DFT results

crystal  symmetry  case  theory  result  lab value
α-Sr2CrO4  I4/mmm  -  TPSS  N(E) within ~0.2 eV of E$_{F}$ 0.405 states/eV per atom; spin polarization ratio near the Fermi energy 99.68 %; largest atomic spin magnetic moment 1.850 μ_B  -
La4GeSi3  Pmm2  -0.75% biaxial strain in the (001) plane  r²SCAN+SOC  N(E) within ~0.2 eV of E$_{F}$ 0.848 states/eV per atom  -
ZrWSnS6  P3m1  -  optPBE-vdW  N(E) within ~0.2 eV of E$_{F}$ 0.227 states/eV per atom  -
L10 FeNi  P4/mmm  -  PBEsol  N(E) within ~0.2 eV of E$_{F}$ 0.631 states/eV per atom; average v$_{F}$ 4.481 10⁵ m/s; spin polarization ratio near the Fermi energy -34.10 %; largest atomic spin magnetic moment 2.560 μ_B  FeNi (alloy, Fm-3m): ordered moment 2.6 μB (for Fe, neutron diffuse scattering)